First-principles data

1. TlIr3O6 in Cmcm: r²SCAN largest local moment 0.09 Bohr magnetons, magnetisation μ_0M 0.04 T, unsigned degree of spin polarisation at E_F 34 %
2. Ag3Cl4 in R-3m: r2SCAN+rVV10 (remark: the magnetic order is undecided) largest local moment 0.12 Bohr magnetons, magnetisation μ_0M 0.05 T, unsigned degree of spin polarisation at E_F 36 %, E(lowest non-FM order) − E(FM) 0.6 meV per magnetic atom
3. Al2VO4 in Imma: r²SCAN largest local moment 1.98 Bohr magnetons, magnetisation μ_0M 0.51 T, E(lowest non-FM order) − E(FM) 3 meV per magnetic atom
4. Cu21W11Se4S40 in P1: r²SCAN (remark: the magnetic order is undecided) largest local moment 0.05 Bohr magnetons, magnetisation μ_0M 0.00 T
5. Ag4Ru4O13 in P2/c: r²SCAN (remark: the magnetic order is undecided) largest local moment 1.19 Bohr magnetons, magnetisation μ_0M 0.00 T, unsigned degree of spin polarisation at E_F 0.00 %, E(lowest non-FM order) − E(FM) -68 meV per magnetic atom
6. ScHfZrCo3Si3 in Pna21: r²SCAN largest local moment 0.99 Bohr magnetons, magnetisation μ_0M 0.00 T, unsigned degree of spin polarisation at E_F 0.00 %, E(lowest non-FM order) − E(FM) -14 meV per magnetic atom
7. L21 Pd2MnIn: r²SCAN (remark: the magnetic order is undecided) largest local moment 4.22 Bohr magnetons, magnetisation μ_0M 0.80 T, unsigned degree of spin polarisation at E_F 18 %, E(lowest non-FM order) − E(FM) 1 meV per magnetic atom; vs experiment: ordered moment = 4.3 μB (powder, for Mn, neutron diffraction)
8. Co2WN3 in Cm: r²SCAN largest local moment 2.04 Bohr magnetons, magnetisation μ_0M 0.00 T, unsigned degree of spin polarisation at E_F 0.00 %, E(lowest non-FM order) − E(FM) -36 meV per magnetic atom
9. KNb8O14 in Pbam: r²SCAN (remark: the magnetic order is undecided) largest local moment 0.06 Bohr magnetons, magnetisation μ_0M 0.04 T, unsigned degree of spin polarisation at E_F 68 %, E(lowest non-FM order) − E(FM) 4 meV per magnetic atom
10. GdBi31O16Se32 in P4mm: r2SCAN+rVV10 (remark: the magnetic order is undecided) largest local moment 6.97 Bohr magnetons
11. Pa2Ta4Al7 in R-3m: r²SCAN largest local moment 0.84 Bohr magnetons, magnetisation μ_0M 0.12 T, unsigned degree of spin polarisation at E_F 14 %, E(lowest non-FM order) − E(FM) 7 meV per magnetic atom
12. Ca2AgCu6Pt7O24 in P-1: r2SCAN+U (remark: the magnetic order is undecided) largest local moment 0.64 Bohr magnetons, magnetisation μ_0M 0.08 T, unsigned degree of spin polarisation at E_F 72 %
13. CoRhGa2 in P4/mmm: r²SCAN largest local moment 0.81 Bohr magnetons, magnetisation μ_0M 0.00 T, unsigned degree of spin polarisation at E_F 0.00 %, E(lowest non-FM order) − E(FM) -10 meV per magnetic atom
14. RhTc2O6 in P42/mnm: r²SCAN largest local moment 1.37 Bohr magnetons, magnetisation μ_0M 0.00 T, E(lowest non-FM order) − E(FM) -101 meV per magnetic atom
15. Fe2Pd7 in P-31m: r²SCAN largest local moment 3.46 Bohr magnetons, magnetisation μ_0M 0.79 T, unsigned degree of spin polarisation at E_F 62 %, E(lowest non-FM order) − E(FM) 46 meV per magnetic atom
16. ordered Mn3Fe2Ge2.5Si0.5 in Amm2: r²SCAN largest local moment 3.43 Bohr magnetons, magnetisation μ_0M 1.56 T, unsigned degree of spin polarisation at E_F 46 %, E(lowest non-FM order) − E(FM) 30 meV per magnetic atom
17. VNi12CuZn2 in P4/mmm: r²SCAN largest local moment 0.60 Bohr magnetons, magnetisation μ_0M 0.29 T, unsigned degree of spin polarisation at E_F 69 %
18. schafarzikite-type NiSb2O4: r2SCAN+U largest local moment 1.70 Bohr magnetons, magnetisation μ_0M 0.00 T, E(lowest non-FM order) − E(FM) -6 meV per magnetic atom
19. BaRuO3 in Pn-3: r²SCAN largest local moment 0.66 Bohr magnetons, magnetisation μ_0M 0.00 T, unsigned degree of spin polarisation at E_F 96 %, E(lowest non-FM order) − E(FM) -4 meV per magnetic atom; vs experiment: BaRuO3 (3C cubic perovskite, Pm-3m): saturation moment per atom = 0.16 μB
20. BaLa9Al2N8 in P4mm: r²SCAN (remark: the magnetic order is undecided) largest local moment 0.12 Bohr magnetons, magnetisation μ_0M 0.02 T, unsigned degree of spin polarisation at E_F 4 %
21. Mg7GeV15O31(OH) in P1: r2SCAN+U (remark: the magnetic order is undecided) largest local moment 1.54 Bohr magnetons, magnetisation μ_0M 0.12 T, E(lowest non-FM order) − E(FM) -20 meV per magnetic atom
22. GdCuHg7Zn7Se8S8 in Cm: r2SCAN+rVV10 (remark: the magnetic order is undecided) largest local moment 6.97 Bohr magnetons, magnetisation μ_0M 0.11 T, E(lowest non-FM order) − E(FM) -1 meV per magnetic atom
23. Fe3Pt2Al in P2/m: r²SCAN (remark: the magnetic order is undecided) largest local moment 3.19 Bohr magnetons, magnetisation μ_0M 1.31 T, unsigned degree of spin polarisation at E_F 45 %, E(lowest non-FM order) − E(FM) 2 meV per magnetic atom
24. CsBaZr2O6 in Fm-3m: r²SCAN largest local moment 0.17 Bohr magnetons, magnetisation μ_0M 0.08 T, unsigned degree of spin polarisation at E_F 100 %, E(lowest non-FM order) − E(FM) 11 meV per magnetic atom
25. Ca15Eu(O2)16 in I4/mmm: r²SCAN (remark: the magnetic order is undecided) largest local moment 6.65 Bohr magnetons, magnetisation μ_0M 0.14 T, E(lowest non-FM order) − E(FM) 0.0 meV per magnetic atom
26. Eu2BiO in I4/mcm: r2SCAN+rVV10 largest local moment 6.56 Bohr magnetons, magnetisation μ_0M 1.55 T, unsigned degree of spin polarisation at E_F 93 %, E(lowest non-FM order) − E(FM) 12 meV per magnetic atom
27. Li2GdAlO4 in I-42m: HSE (remark: the magnetic order is undecided) largest local moment 6.88 Bohr magnetons, magnetisation μ_0M 0.00 T, E(lowest non-FM order) − E(FM) 0.0 meV per magnetic atom
28. CrTi2O6 in P42/mnm: r²SCAN (remark: the magnetic order is undecided) largest local moment 1.71 Bohr magnetons, magnetisation μ_0M 0.26 T, E(lowest non-FM order) − E(FM) 6 meV per magnetic atom
29. CaCe3Co4Si4 in P4mm: r²SCAN largest local moment 0.88 Bohr magnetons, magnetisation μ_0M 0.01 T, unsigned degree of spin polarisation at E_F 37 %
30. KRh2GeO6 in P21/m: r²SCAN (remark: the magnetic order is undecided) largest local moment 0.32 Bohr magnetons, magnetisation μ_0M 0.00 T, E(lowest non-FM order) − E(FM) 0.0 meV per magnetic atom
31. NiPt2Be3 in P-3m1: r²SCAN largest local moment 0.23 Bohr magnetons, magnetisation μ_0M 0.06 T, unsigned degree of spin polarisation at E_F 35 %, E(lowest non-FM order) − E(FM) 5 meV per magnetic atom
32. V7Mn6Fe2 in I4/mmm: r²SCAN largest local moment 2.65 Bohr magnetons, magnetisation μ_0M 0.27 T, unsigned degree of spin polarisation at E_F 2 %